Simulation summary

crystal & space group & theory & cell volume per atom [Å^3/atom] & lab value \\
\hline
intermetallic TiCo$_{7}$ & Fm$\bar{3}$m, cubic & DFT-PBEsol & 10.8 & - \\
GaAlSb2 & R3m & HSEsol & 28.4 & - \\
magnesium zirconium nitride (MgZr$_{5}$N$_{6}$) & C2/m, monoclinic & DFT (r2SCAN) & 11.8 & - \\
scandium ruthenium germanide (ScRuGe) & P$\bar{6}$2m, hexagonal & DFT (r2SCAN) & 16.1 & - \\
double perovskite Ba$_{2}$O$_{6}$OsSc & - & DFT (r2SCAN) & 13.6 & - \\
zirconium aluminum nitride (Zr$_{5}$Al$_{3}$N) & P6$_{3}$/mcm, hexagonal & DFT (LDA) & 17.5 & - \\
(HPOI3)(AsF6) & Pnma & r²SCAN+rVV10 & 20.2 & - \\
sodium tantalum nitride (NaTa$_{3}$N$_{5}$) & Cmcm, orthorhombic & DFT (r2SCAN) & 11.8 & volume 11.69 Å³/atom (diffraction) \\
Ca2FeCoB2 & P-4m2 & DFT (r2SCAN) & 17.6 & - \\
strontium manganese ruthenium oxide (Sr$_{10}$MnRu$_{4}$O$_{20}$) & I4/mmm, tetragonal & DFT (r2SCAN) & 13.6 & - \\
barium tin sulfide (Ba$_{2}$SnS$_{4}$) & P2$_{1}$/c, monoclinic & hybrid DFT (HSE06) & 29.4 & Ba2SnS4 (Pna21): volume 29.54 Å³/atom (diffraction) \\
antiperovskite AlCSc$_{3}$ & Pm$\bar{3}$m, cubic & DFT (r2SCAN) & 18.2 & - \\
LaAsTe3 & Pna21 & DFT (r2SCAN) & 33.1 & - \\
strontium platinum boride (Sr$_{2}$PtB$_{10}$) & Pbam, orthorhombic & DFT (r2SCAN) & 11.0 & - \\
CsLuCdTe3 & Cmcm & hybrid DFT (HSE06) & 37.9 & volume 36.40 Å³/atom (293 K, diffraction) \\
nickel oxyhydroxide & Cm, monoclinic & r²SCAN+U & 8.2 & - \\
Ti6InBi & Amm2 & DFT-PBEsol & 17.8 & - \\
Ag$_{2}$HgS$_{2}$Se$_{2}$Si & C2, monoclinic & DFT (r2SCAN) & 23.9 & - \\
As$_{2}$Cu$_{12}$S$_{16}$SnV & I$\bar{4}$2m, tetragonal & DFT (r2SCAN) & 18.3 & - \\
ZnSe2 & P-421m & DFT (r2SCAN) & 25.7 & - \\
TlSr2CaCu2O7 & P4/mmm & DFT (r2SCAN) & 13.0 & - \\
GaInS$_{2}$Te & Cmc2$_{1}$, orthorhombic & HSE06+D3 & 24.3 & - \\
Th2Cu2Sn & P4/mbm & r²SCAN+rVV10 & 22.4 & - \\
Cu$_{2}$MgS$_{4}$Si & Pmn2$_{1}$, orthorhombic & hybrid DFT (HSE06) & 19.0 & volume 18.83 Å³/atom (293 K, diffraction) \\